ilmenite-type LiNbO3, Se_Li center, 1 out of 8 by DFT-HSE06 → computed widest gap near the Fermi level 2.076 eV, computed gap between filled and empty levels 0.000 eV, net spin moment of the cell 1 μB, largest spin moment on one atom 0.364 μB; vs observed: undoped LiNbO3 (R3c): optical gap = 3.8 eV (single crystal, approximate, absorption edge at 330 nm)
double perovskite MgLa2GeO6, Sb_Mg center, 1 out of 7 by DFT-r2SCAN → computed widest gap near the Fermi level 1.456 eV, computed gap between filled and empty levels 0.856 eV
Ag2CdSiS2Se2 (space group Fmm2), O_S center, 1 out of 8 by DFT-HSE06 → computed widest gap near the Fermi level 1.243 eV, computed gap between filled and empty levels 1.243 eV
CsC2N5 (space group C2/c), Ge_C center (3-fold site), 6.25% Ge doping by DFT-HSE06 (remark: doubtful: the cell isn't fully relaxed) → computed widest gap near the Fermi level 3.689 eV, computed gap between filled and empty levels 3.689 eV
Sn2TiO4 (space group P42/mbc) by DD-r2SCANH → computed widest gap near the Fermi level 2.189 eV, computed gap between filled and empty levels 2.189 eV; vs observed: band gap = 1.5 eV (powder, surface photovoltage spectroscopy)
InSiTe3, Ge_In center in a sheet, 1 out of 6 by sX-LDA (remark: doubtful: the run may have ended in a false, metastable or unconverged electronic or spin state) → computed widest gap near the Fermi level 0.387 eV, net spin moment of the cell 1 μB, largest spin moment on one atom 0.101 μB
RbTe (space group Pbam) by DFT-r2SCAN → computed widest gap near the Fermi level 1.155 eV, computed gap between filled and empty levels 1.155 eV
C-type Lu2Si2O7, Re_Si center, 1 out of 6 by HSE03 → computed widest gap near the Fermi level 2.919 eV, computed gap between filled and empty levels 1.887 eV, net spin moment of the cell 1 μB, largest spin moment on one atom 0.516 μB; vs observed: undoped Lu2Si2O7 (C2/m): optical gap = 7.15 eV (10 K, exciton peak in synchrotron VUV luminescence excitation)
Föppl-structure LiO, Zr_Li center (site 2 of 2), 1 out of 16 by rSCAN → computed widest gap near the Fermi level 2.543 eV, computed gap between filled and empty levels 0.165 eV; vs observed: undoped LiO (P63/mmc): optical gap = 3.0 eV (powder, 295 K, UV/Vis diffuse reflectance)
Ga8Se3S5 (space group P1) by MS2 → computed widest gap near the Fermi level 1.652 eV, computed gap between filled and empty levels 1.652 eV
GaAl5Sb6 (space group R3) by DFT-HSE06 → computed widest gap near the Fermi level 1.407 eV, computed gap between filled and empty levels 1.407 eV
Hg2Zn6S5Se3 (space group R3m) by M06-HF → computed widest gap near the Fermi level 5.785 eV, computed gap between filled and empty levels 5.785 eV
Rb2NaInI4 (space group P2/m), Zn substituting for In, 1 in 4 by DFT-HSE06 → computed widest gap near the Fermi level 1.277 eV, computed gap between filled and empty levels 1.093 eV, net spin moment of the cell 1 μB, largest spin moment on one atom 0.557 μB
HfPtS3Se, atomically thin sheet by DFT-HSE06 → computed widest gap near the Fermi level 1.658 eV, computed gap between filled and empty levels 1.658 eV
NaAlP2Se6, Al_Na⁰ center in a sheet, periodic cell with 40 atoms by HISS → computed widest gap near the Fermi level 2.632 eV
Ba3InSe4Cl (space group I4/mcm), V_Cl⁰ center, periodic cell with 36 atoms by DFT-PBEsol → computed widest gap near the Fermi level 2.038 eV, computed gap between filled and empty levels 0.000 eV